DFT results

Q: What does PET-OMat-S (machine-learned potential) give for CsRb3Tl2Ag2Te4 (space group Pm) (on the lattice of CsRb3Tl2In2Te4) (remark: without LO-TO splitting)?
A: The top zone-centre optical mode is 126 cm^-1.

Task: estimate the r2SCAN+D4 result for trigonal Cd₃ZnS₃Te (space group P3m1) (+3% (0001) biaxial strain).
Answer: atomic volume 27 Å³ per atom

Q: What does Stillinger-Weber (force field) give for tetragonal CdZn₂S₂Se (space group I4̄m2) (at 2 GPa)?
A: The atomic volume is 22 Å³ per atom.

Q: What does rMS-RPBEl give for orthorhombic Mo₄SiCN₂ (space group Pmm2)?
A: The DOS near E_F (about ±0.2 eV) is 0.412 states/eV per atom.

Task: estimate the PBEsol result for trigonal Ta₂Si₃C₅ (space group P3m1) (ε_[0001] = -0.75%, uniaxial) (remark: without LO-TO splitting).
Answer: top zone-centre optical mode 807 cm^-1

Task: estimate the PBEsol result for cubic cesium sodium zinc fluoride Cs₂NaZnF₆ (space group Fm3̄m) (at 16 GPa).
Answer: atomic volume 13 Å³ per atom

In the lab, unstrained BaSi2 (orthorhombic BaSi2 type, Pnma) shows a band gap of 1.3 eV (300 K, indirect).
Q: What does r²SCAN give for BaSi2 (space group P4332) (-1% biaxial strain in the (111) plane)?
A: The theoretical VBM–CBM gap is 0.2 eV.

Task: estimate the MN15-L result for trigonal cesium lead iridium hydride CsPbIrH₆ (space group P3m1).
Answer: theoretical minimum direct band gap 2.600 eV

Q: What does PET-OMat-S (machine-learned potential) give for orthorhombic zirconium ruthenium tin germanide Zr₃Ru₆SnGe₂ (space group Immm)?
A: The compression modulus is 198 GPa.

Task: estimate the SevenNet-0 (machine-learned potential) result for tetragonal intermetallic MgLa₃Y₂ (space group P4/mmm).
Answer: stiffness matrix element C44 5.30 GPa, VRH Poisson's ratio 0.429, longitudinal wave velocity of the polycrystalline aggregate 2.699 km s⁻¹, speed of sound (shear waves, polycrystal) 0.950 km s⁻¹ and elastic Debye temperature θ_D 99.60 K

Q: What does r²SCAN give for orthorhombic intermetallic RuPt₂ (space group Cmcm)?
A: The electron-phonon resistivity at 300 K is 30 μΩ·cm.

Task: estimate the PET-OMAD-S (machine-learned potential) result for trigonal yttrium silver sulfide YAgS₂ (space group P3m1) (remark: without LO-TO splitting).
Answer: top zone-centre optical mode 317 cm^-1

Task: estimate the PET-OMAD-S (machine-learned potential) result for tetragonal barium calcium oxide BaCaO₂ (space group P4/mmm).
Answer: atomic volume 18 Å³ per atom

Task: estimate the PBEsol result for rhombohedral Pt₄Ge₄TeS₃ (space group R3).
Answer: atomic volume 18 Å³ per atom

Q: What does PBEsol give for monoclinic magnesium tantalum vanadium arsenide Mg₄TaVAs₆ (space group Cm)?
A: The speed of sound (shear waves, polycrystal) is 1.367 km s⁻¹ and the elastic Debye temperature θ_D is 157.3 K.

Q: What does revTPSS give for tetragonal tantalum phosphide TaP (space group I4₁md) (ε_[110] = -0.8%, uniaxial)?
A: The atomic volume is 15 Å³ per atom.

Task: estimate the rVV10 result for Hf2SnS6 (space group C2/m).
Answer: formation enthalpy -1.3 eV/atom

Q: What does r²SCAN give for MoSnS4 (space group I-4)?
A: The ρ is 3.289 g cm⁻³, the average nearest-neighbor distance ⟨d_NN⟩ is 2.279 Å, the lattice parameter a is 5.640 Å, the unit-cell parameter c is 10.89 Å and the mean Mo-site bond distance (CN = 4) is 2.209 Å.

Q: What does PBEsol give for tetragonal intermetallic NiCu₆Zn (space group P4/mmm)?
A: The atomic volume is 11 Å³ per atom.

Q: What does r²SCAN give for monoclinic calcium hafnium zirconium antimonide Ca₂HfZrSb₄ (space group P2/m)?
A: The mean nearest-neighbour (NN) distance of antimony for a coordination number of 6 is 3.047 Å.

Q: What does r2SCAN+rVV10 give for orthorhombic BN (space group Fmm2) (+5.4% [001]/[010] shear strain)?
A: The total energy per atom referenced to zero strain is -0.308 meV per atom and the shearing stress (τ) is -0.193 GPa.

Experimentally, unstrained NbCo2 (MgCu2 type, Fd-3m) has a band gap of 0 eV (a metal, no gap).
Q: What does PBEsol+DMFT give for cubic Laves phase NbCo₂ (+1% (001) biaxial strain)?
A: The theoretical VBM–CBM gap is 0.0 eV.

When unstrained TiO2 (P21/c) is measured, the volume is 8.68 Å³/atom (diffraction).
Q: What does HSE06 give for baddeleyite-type TiO₂ (-1.5% (001) biaxial strain)?
A: The atomic volume is 9 Å³ per atom.

Task: estimate the PBEsol result for orthorhombic intermetallic BaLi₃ (space group Pmmm).
Answer: compression modulus 11 GPa